First-principles data

A15 Mo3Ge (#223) (at 1.5 GPa) was studied in r2SCAN, where its DOS within ~0.2 eV of EF equals 0.495 states/eV per atom.
La2TaNbN4O2 (Pm) (on the lattice of Y2TaNbN4O2) was studied in LAK, where its calculated smallest valence-to-conduction band gap at the same k-point equals 2.715 eV.
SnC6Si (#38) was studied in r2SCAN, where its E_form equals 0.68 eV per atom.
In4N2AsSb (P-4m2) was studied in HSE06, where its calculated E_gap equals 0.00 eV.
beta-UCdO4 was studied in r2SCAN, where its distance from uranium to the furthest atom in its first coordination sphere equals 2.173 Å.
Co3Mn (#187) was studied in LDA, where its magnetization M equals 0.44 μB/atom. When Co0.75Mn0.25 (alloy, Fm-3m) is measured, the saturation moment per atom is 0.5 μB (magnetisation).
Within r2SCAN, Au3Li7 (C2/m) is found to have an atomic volume of 15.2 Å³ per atom.
Within r2SCAN, V3PtB4 (Pmmm) is found to have a lattice constant a of 2.976 Å, a lattice parameter b of 3.109 Å, a cell parameter along the c axis of 8.138 Å, a mass per unit volume of 8.626 g/cm3 and a nearest-neighbor distance averaged over all atoms of 1.992 Å.